Simulation summary

## Mg3BN3 (P63/mmc), +0.8% biaxial strain in the (10-10) plane
HSE06 hybrid DFT results
unit-cell parameter c: 16.14 angstrom
density: 2.390 g/cm^3
nearest-neighbor distance averaged over all atoms: 1.743 angstrom
shortest bond length from N to its first coordination sphere: 1.338 angstrom
longest N bond length in the first coordination shell: 2.052 angstrom
lattice strain perpendicular to the (10-10) planes: -0.698 %
experiment: Mg3BN3 (hexagonal, Mg3BN3(I), low-pressure phase, P63/mmc): density 2.4 g/cm³ (calculated from lattice parameters); unstrained Mg3BN3 (P63/mmc): a = 3.545, c = 16.035 Å (diffraction)

## RhNiF6 (No. 148), biaxially strained by +2.4% in the (0001) plane
r2SCAN meta-GGA results
remark: without LO-TO splitting
maximum zone-center phonon frequency (no LO-TO splitting): 567 1/cm